With PBE+rVV10L, we obtain for rock-salt lead(II) selenide (-2% equibiaxial strain in (001)) an atomic volume of 28 Å³ per atom. As measured, unstrained PbSe (Fm-3m) has a volume of 28.71 Å³/atom (diffraction). Calculations on tetragonal Re3Ir (space group I4/mmm) with PBE yield an atomic volume of 15 Å³ per atom. With HSE06@PBE, we obtain for tetragonal Mg3F2Br4 (space group I4/mmm) (+2.4% biaxial strain parallel to (001), zero out-of-plane strain) a theoretical smallest valence-to-conduction band gap at the same k-point of 4.423 eV. With Tersoff (force field), we obtain for rhombohedral GeSi4 (space group R3m) (uniaxial strain ε = +3% along [11-20]) an atomic volume of 21 Å³ per atom. Calculations on InGa3N3Sb (space group P3m1) (+1% biaxial strain in the (0001) plane) with rev-vdW-DF2 yield an out-of-plane strain ε_⊥ for the (0001) orientation of -0.354 %. Calculations on trigonal YGaN2 (space group P3m1) (-2.4% equibiaxial strain in (0001)) with PBE yield a direction-averaged in-plane stress σ_ip (positive for tension) of -4.193 GPa. With PBE, we obtain for rhombohedral CuBiTe2 (space group R3m) (at 3 gigapascals) a ΔV/V of -8.310 %. With PBE, we obtain for TlO4Cl (space group F-43m) a m_e* of 0.80 m_0. Calculations on monoclinic scandium aluminate (space group C2/m) (uniaxial strain ε = -1% along [010]) with PBE yield a strain energy per atom of 1.087 meV/atom and a uniaxial stress (+ tensile, − compressive) of -3.010 GPa. With MACE-MPA-0 (machine-learned potential), we obtain for trigonal KPrH2 (space group P-3m1) a single-crystal elastic constant C11 of 45.88 GPa, a single-crystal elastic constant C12 of 11.28 GPa, a single-crystal elastic constant C13 of -10.76 GPa, a single-crystal elastic constant C33 of 18.42 GPa and a single-crystal elastic constant C44 of -1.33 GPa. With PBEsol, we obtain for tetragonal Ba2ZrPbO6 (space group I4/m) (remark: doubtful: the cell is unstable against strain in DFT) a modulus of elasticity (Hill average) of 82.43 GPa and a Poisson's ratio (Voigt–Reuss–Hill average) of 0.403. With LDA, we obtain for orthorhombic Zr2CrSi6 (space group C222) (-3.6% equibiaxial strain in (100)) a D(E) averaged from about 0.2 eV below to about 0.2 eV above E_F of 0.296 states/eV per atom. Calculations on a freestanding sheet of AgBiPCl with HSEsol (remark: doubtful) yield a CBM depth below vacuum of 3.5 eV. Calculations on cubic calcium disilicide (space group P4_132) with HSE06+D3(BJ) yield a theoretical band-gap energy of 0.0 eV. As measured, CaSi2 (6-layer polytype, R-3m) has a band gap of 0 eV (metallic, no gap). With PBE, we obtain for In2AlN3 (space group C2/m) a m_e* of 0.13 m_0. Calculations on AsTaF8 (space group Cmmm) (at 2 GPa) with optB88-vdW yield a theoretical band-gap energy of 2.7 eV. With PBE, we obtain for hexagonal lithium indium oxide (space group P6_3/mmc) (remark: without LO-TO splitting) a highest Γ-point phonon frequency of 887 1/cm. Calculations on W2Mo2Ru3Rh (space group Pm) (-1.2% uniaxial strain along [100]) with r2SCAN yield a D(E) averaged from about 0.2 eV below to about 0.2 eV above E_F of 0.753 states/eV per atom, a strain energy per atom of 2.250 meV/atom and a uniaxial stress (+ tensile, − compressive) of -3.863 GPa. With HSE06@PBE, we obtain for trigonal Mg2ZnO3 (space group P-3m1) (uniaxial strain ε = +2% along [0001]) a theoretical band-gap energy of 4.5 eV. With r2SCAN+D3(BJ), we obtain for SiPCl (space group P1) (remark: doubtful) a m_e* of 0.84 m_0. Calculations on trigonal Ge2Si (space group P3m1) with LAK yield a theoretical smallest valence-to-conduction band gap at the same k-point of 1.141 eV. Calculations on vacancy-ordered double perovskite caesium hexachloroplatinate with CHGNet 0.3.0 (machine-learned potential) yield an atomic volume of 32 Å³ per atom. In experiments on it, the volume is 29.35 Å³/atom (diffraction). Calculations on monoclinic Li6LaYAs4 (space group P2/m) with SevenNet-0+D3(BJ) (machine-learned potential) yield a formation energy of -1.1 eV per atom. Calculations on rhombohedral Co2Ni2Cu (space group R3m) with LDA yield a unit-cell edge length a of 2.425 Å, a lattice parameter c of 29.98 Å, a density of 9.750 g/cm³, an average distance from each atom to its closest neighbor of 2.412 Å, a d_min(Cu–first shell) of 2.425 Å and a longest Cu bond length in the first coordination shell of 2.484 Å.